First-principles data

HSE06 predicts that rock-salt sodium bromide (Fm-3m) has a computed direct gap Eg,dir of 5.283 eV. In experiments on it, the band gap is 7.1 eV.

PBEsol gives the trigonal ordered Cd0.5Mg0.5Te(11-20) surface (P3m1) (t_film = 4.6 Å) a computed direct gap Eg,dir of 2.522 eV.

PBE gives rhombohedral yttrium oxyfluoride (R-3m) a computed direct gap Eg,dir of 4.941 eV. Experimentally, YOF (R-3m) has a band gap of 7.2 eV (powder).

HSE06@PBE gives a sheet of W3S5Se (Cm) (2 layers) a computed direct gap Eg,dir of 2.024 eV.

PBEsol+D3(BJ) predicts that the β-NaFeO2-type lithium indium diselenide(010) surface (t_film = 8.4 Å) has a computed direct gap Eg,dir of 1.887 eV. Experiment gives bulk LiInSe2 (orthorhombic, Pna21) a band gap of 2.86 eV (direct).

PBEsol gives rhombohedral magnesium germanium nitride (R3m) a computed direct gap Eg,dir of 0.220 eV. In experiments on MgGeN2 (Pna21), the band gap is 4.28 eV (film, optical transmittance).

HSE06@PBE predicts that the (110) surface of 3C-SiC (F-43m) (10.8 Å film, hydrogen-capped) has a computed direct gap Eg,dir of 2.859 eV. When bulk SiC (3C, F-43m) is measured, the smallest direct gap is 6.0 eV (298 K).

HSE06 predicts that the orthorhombic titanium dioxide(010) surface (Pnma) (t_film = 7.5 Å) has a computed direct gap Eg,dir of 4.971 eV. Experimentally, bulk TiO2 (anatase, I41/amd) has a smallest direct gap of 3.98 eV (experiment quoted from earlier work).